[SCAN] cubic potassium niobate (Pm-3m): cell volume per atom = 13 Å3/atom; vs experimental value: KNbO3 (P4mm): volume = 12.98 Å³/atom (diffraction)
[GGA-PBEsol] Mg2GeSiO6 (Cc): cell volume per atom = 11 Å3/atom
[GGA-PBE] rhombohedral ordered HgS0.8Se0.2 (R3m): cell volume per atom = 28 Å3/atom
[PET-OMat-S (machine-learned potential)] WNi2 (I4/mmm): cell volume per atom = 12 Å3/atom
[non-SCC DFTB (tight binding)] monoclinic silica (C2), +1% biaxial strain in the (001) plane: cell volume per atom = 16 Å3/atom; vs experimental value: unstrained SiO2 (P3221): volume = 12.56 Å³/atom (diffraction)
[DFT-LDA] monoclinic Ni3Sn2Sb2 (C2/m), +3% uniaxial strain along [001]: cell volume per atom = 17 Å3/atom
[revPBE+D3(BJ)] monoclinic PbSi2N4 (Cc): cell volume per atom = 12 Å3/atom
[GGA-PBE] hexagonal ZrFe6Ge6 (P6/mmm): cell volume per atom = 14 Å3/atom; vs experimental value: volume = 13.59 Å³/atom (diffraction)
[GGA-PBE] tetragonal ordered Cd0.5Hg0.5O (P4/mmm), +0.8% biaxial strain in the (001) plane: cell volume per atom = 14 Å3/atom; vs experimental value: unstrained Cd0.5Hg0.5O (C2/m): volume = 15.04 Å³/atom (diffraction)
[PET-OMAD-S (machine-learned potential)] trigonal ordered Si0.5Ge0.5 (P3m1), +2.4% biaxial strain in the (0001) plane: cell volume per atom = 22 Å3/atom
[GGA-PBE] rhombohedral CdSnTe3 (R3m), +4.5% uniaxial strain along [1-100]: cell volume per atom = 31 Å3/atom
[MACE-MPA-0 (machine-learned potential)] collapsed tetragonal CaFe2As2 (I4/mmm): cell volume per atom = 16 Å3/atom
[GGA-PBEsol] Sn2GeSiO8 (I-4): cell volume per atom = 10 Å3/atom
[PET-OMat-S (machine-learned potential)] β-lithium gallate, +1% biaxial strain in the (010) plane: cell volume per atom = 11 Å3/atom; vs experimental value: unstrained LiGaO2 (Pna21): volume = 10.75 Å³/atom (diffraction)
[GGA-PBEsol] wurtzite BAs (P63mc): cell volume per atom = 14 Å3/atom; vs experimental value: BAs (F-43m): volume = 13.63 Å³/atom (diffraction)
[EAM (force field)] fluorite-type Al2Cu: cell volume per atom = 15 Å3/atom; vs experimental value: Al2Cu (I4/mcm): volume = 14.96 Å³/atom (diffraction)